C6H6S5 (P21/c): calculated and measured properties

Volume
- calculated, r2SCAN+rVV10: 12.93 Å³/atom
- measured: 13.61 Å³/atom (293 K, diffraction)